{"compound": "monoclinic SnGe2STe2", "space_group": "Cm", "system": "(0 1 0) surface plane, 6.3 Å thick layer", "method": "LDA", "E_vac − E_VBM [eV]": 5.02}
{"compound": "orthorhombic RbCs2", "space_group": "Fmmm", "system": "(0 1 0) surface plane, 18.9 Å thick layer", "method": "PET-OMat-S (machine-learned potential)", "specific surface energy [J/m2]": 0.03}
{"compound": "tiemannite (mercury selenide)", "method": "GGA-PBEsol", "remark": "doubtful", "aggregate compressional wave velocity V_P [km/s]": 2.901, "speed of sound (shear waves, polycrystal) [km/s]": 1.220, "Debye temperature from elastic wave velocities [K]": 133.6, "experiment": "Debye temperature = 151 K (from elastic constants, 10 MHz pulse-echo elastic constants)"}
{"compound": "corundum-type indium oxide", "space_group": "R-3c", "method": "CHGNet 0.3.0+D3(BJ) (machine-learned potential)", "volume [Å^3/atom]": 13.0, "experiment": "volume = 12.61 Å³/atom (diffraction)"}
{"compound": "monoclinic ordered Ta0.5Nb0.5P2", "space_group": "Cm", "system": "(0 1 0) surface plane, 6.5 Å thick layer", "method": "PW91", "remark": "doubtful: it includes the strain energy of another functional's geometry", "specific surface energy [J/m2]": 1.91}
{"compound": "monoclinic ordered Sn0.5Ge0.5O2", "space_group": "P2_1/c", "method": "HSE03", "calculated smallest direct gap [eV]": 2.630}
{"compound": "cubic ReBaO3", "space_group": "Pm-3m", "system": "Bi_Re defect, Bi doping level: 25%", "method": "LAK", "remark": "doubtful", "electronic density of states near the Fermi level (within about 0.4 eV) [states/eV per atom]": 0.472}
{"compound": "Al2CTe", "system": "(11-20) film, about 7 Å thick (on the ordered crystal's own axes), with Se for the outermost Te", "method": "GGA-PBE", "calculated E_g [eV]": 0.95}